DFT results

When NpSe (Fm-3m) is calculated with r2SCAN meta-GGA, the magnetic moment per atom is 2.19 μ_B/atom.
We ran r2SCAN meta-GGA on Co4PtNi4 (I4/mmm) (+2.4% uniaxial strain along [100], other dimensions held) and found that its magnetic moment per atom is 1.19 μ_B/atom.
When 1T-niobium disulfide (+2% uniaxial strain along [11-20]) is calculated with r²SCAN+D3(BJ), the cell volume per atom is 19.4 Å^3/atom.
When BaTaIrO6 (P312) is calculated with SCAN+rVV10, the magnetic moment per atom is 0.22 μ_B/atom.
When Hf5Cd4Al (P4/mmm) (+1.5% biaxial strain in the (001) plane, other dimensions held) is calculated with r²SCAN+SOC, the density of states N(E) averaged over approximately E_F ± 0.2 eV is 0.865 states/eV per atom.
When SrZrSb (I4/mmm) is calculated with r2SCAN meta-GGA, the volumetric mass density is 5.588 g/cm³, the mean nearest-neighbour (NN) spacing is 3.160 angstrom, the unit-cell edge length a is 4.490 angstrom, the cell parameter along the c axis is 17.73 angstrom and the mean Zr-site bond distance (CN = 8) is 3.129 angstrom.
When Ti4CrC2N3 (I4mm) is calculated with DFT (PBEsol) (remark: not the ground state), the formation enthalpy is -1.30 eV atom⁻¹.
We ran HISS+SOC on SbTe3 (Cmcm) and found that its density of states N(E) averaged over approximately E_F ± 0.2 eV is 0.341 states/eV per atom.
When Hf4CrAlN2 (P-6m2) is calculated with MACE-MPA-0 (machine-learned potential), the compression modulus is 128 GPa.
When InSbS3 (P3m1) (on the lattice of InSbSe3) is calculated with r²SCAN+SOC, the computed minimum vertical band gap is 1.266 eV.
When Pt4Co4Al (I4/mmm) is calculated with DFT-LDA, the magnetic moment per atom is 0.78 μ_B/atom.
We ran MACE-MPA-0 (machine-learned potential) on Mg2Sn5S5Se2 (R3m) (-0.8% biaxial strain in the (10-10) plane) and found that its cell volume per atom is 23.7 Å^3/atom.
When Na2BiSbO4 (C2) is calculated with r2SCAN meta-GGA, the formation enthalpy is -1.55 eV atom⁻¹.
We ran HSE06 hybrid DFT on ZrTi3Co2Ni2Ge4 (Pm) (at 4.5 GPa) and found that its computed band gap is 0.00 eV.
In the lab, unstrained Sb (amorphous) shows a band gap of 0.1 eV. We ran BEEF-vdW on rhombohedral antimony (+4.5% shear strain between [11-20] and [0001]) and found that its computed band gap is 0.00 eV.
We ran DFT-LDA on MnPdP (Pmmn) (spins up-up-down-down) and found that its magnetic moment per atom is 0.00 μ_B/atom.
Experiment gives Pb4Ga4GeS12 (P-421c) a volume of 23.43 Å³/atom (293 K, diffraction). When Pb4Ga4GeS12 (P-421c) is calculated with r2SCAN meta-GGA, the cell volume per atom is 24.1 Å^3/atom.
We ran r2SCAN meta-GGA on Ce2HfO6 (P-3m1) (-2% uniaxial strain along [0001]) and found that its hole effective mass m_h* harmonically averaged over directions is 1.791 m0, its energy difference ΔE with respect to the unstrained lattice is 3.048 meV per atom and its uniaxial normal stress (compression negative) is -3.758 GPa.
We ran DFT-LDA on Rh2Al3 (P-3m1) and found that its density of states N(E) averaged over approximately E_F ± 0.2 eV is 0.571 states/eV per atom.
We ran rev-vdW-DF2 on Sb2O3 (antimony trioxide) (P21/m) (at 4 GPa) and found that its CBM effective mass is 0.62 m0.
We ran r2SCAN meta-GGA on TiVN2 (R-3m) and found that its unit-cell edge length a is 2.957 angstrom, its cell parameter along the c axis is 28.78 angstrom, its volumetric mass density is 5.796 g/cm³, its mean nearest-neighbour (NN) spacing is 2.075 angstrom, its smallest first-neighbour distance of nitrogen is 2.058 angstrom and its longest N–X distance (X = first-shell neighbor) is 2.122 angstrom.
When scheelite calcium tungstate (+6.75% shear strain between [110] and [001]) is calculated with DFT-LDA, the computed band gap is 3.99 eV.
We ran HSE06 hybrid DFT on Y2InGa2N5 (I4mm) (on the lattice of Sc2InGa2N5) and found that its computed minimum vertical band gap is 1.400 eV and its median photon energy hν for optical transitions is 7.096 eV.
We ran HSE06 hybrid DFT on BaPbTi2O6 (Pmm2) and found that its computed minimum vertical band gap is 3.406 eV.